- TaWMoS6 (Cm), neutral W-on-S antisite (site 5 of 6), 27-atom cell, from the pure elements: optB88-vdW (remark: doubtful: it includes the strain energy of another functional's geometry) formation energy E_f 5.06 eV
- rhombohedral NbTaLiNaO₆ (R3, no. 146): LDA (remark: doubtful) average electron effective mass 1.17 m_0
- orthorhombic W₂NbTaO₈ (Cmmm, no. 65), (0 1 0) surface, t_film = 7.0 Å: PBE density of states N(E) averaged over approximately EF ± 0.2 eV 0.322 states/eV per atom
- cubic AlLiGe (F4̄3m, no. 216), arsenic at the germanium position, substituted fraction x = 1/16: PBEsol+D3(BJ) density of states N(E) averaged over approximately EF ± 0.4 eV 0.094 states/eV per atom
- PtNi3Si4 (Pmc21), neutral Ni vacancy (site 1 of 3), 32-atom cell: r²SCAN density of states N(E) averaged over approximately EF ± 0.4 eV 0.278 states/eV per atom
- orthorhombic AlGa₂AsSb₂ (Imm2, no. 44), (1 0 0) surface, t_film = 8.6 Å: revTPSS conduction band minimum below the vacuum level 4.18 eV
- trigonal Sn₂ZnPt (P3̄m1, no. 164), (112̄0) surface, t_film = 4.4 Å: PBE computed Eg 0.00 eV
- 2H-SiC, (101̄0) surface, 10.7 Å layer with hydrogen surface passivation: HSE06@PBE E_vac − E_VBM 5.55 eV
- hexagonal Ga₂TeSe (P6₃mc, no. 186), neutral selenium vacancy, 32-atom simulation cell: PBE0@PBE computed widest gap in the density of states around EF 1.079 eV, computed HOMO-LUMO energy gap ΔEHL 1.079 eV; vs lab value: GaTe0.5Se0.5 (alloy, monoclinic, C2/m): band gap = 1.8 eV (nanostructure, photoluminescence)
- K3S2O (P3): LDA E_f -1.30 eV/atom
- Mo (Im-3m): optB88-vdW density of states N(E) averaged over approximately EF ± 0.4 eV 0.695 states/eV per atom
- rhombohedral GeBi₂S₂Te₂ (R3m, no. 160), ultrathin sheet, 1-layer: HSE06 (remark: doubtful: the step to a band edge, which was taken from another method's bands, may not hold here) conduction band minimum below the vacuum level 5.10 eV
- orthorhombic TiGeSi (Fdd2, no. 43), (1 0 0) surface, t_film = 7.3 Å: PET-OMat-S (machine-learned potential) surface energy per unit area 1.69 J/m²
- GaAlSb2 (R3m), (11-20) surface, 8.8 Å film: PBE conduction band minimum below the vacuum level 3.97 eV
- Ti2NbN3 (I4/mmm), (001) surface, 19.2 Å film: PBE density of states N(E) averaged over approximately EF ± 0.2 eV 0.431 states/eV per atom
- rhombohedral TaSeTe (R3m, no. 160), ultrathin sheet, 3 ML: PBE+D3(BJ) (remark: doubtful) work function φ 5.15 eV
- monoclinic AlInAsSb (Pm, no. 6): PBE mean separation ⟨d⟩ between indium and its 4 closest neighbors 2.757 Å
- GaS (P-6m2), sheet, 2 layers: HSE06@PBE conduction band minimum below the vacuum level 3.56 eV
- PbFCl-type ZrOS, (1 0 0) surface, t_film = 3.6 Å: PBEsol0 conduction band minimum below the vacuum level 3.74 eV
- rhombohedral Al4C3 (R-3m): PET-MAD-S 1.6+D3(BJ) (machine-learned potential) V/N 11.4 Å^3/atom; vs lab value: volume = 11.42 Å³/atom (diffraction)
- hexagonal Al₅Mo (P6₃22, no. 182), (101̄0) surface, t_film = 12.7 Å: PBEsol work function φ 4.09 eV
- Sc2GeSiO7 (Cm): PBE ρ 3.716 g/cm³, mean nearest-neighbor separation 1.764 Å, unit-cell parameter a 6.563 Å, cell length b 8.690 Å, unit-cell parameter c 4.862 Å, lattice parameter β (conventional cell) 102.8 degrees
- rhombohedral Ti₄ZrSr₅O₁₅ (R3̄m, no. 166), neutral titanium vacancy (site 2 of 2), 25-atom simulation cell: PBE total spin magnetic moment of the cell 4 μ_B, maximum local spin moment 0.475 μ_B
- monoclinic Al₃GaPAs₃ (Cm, no. 8), (0 1 0) surface, t_film = 10.0 Å: PBEsol+D3(BJ) (remark: doubtful: it includes the strain energy of another functional's geometry) surface energy per unit area 1.10 J/m²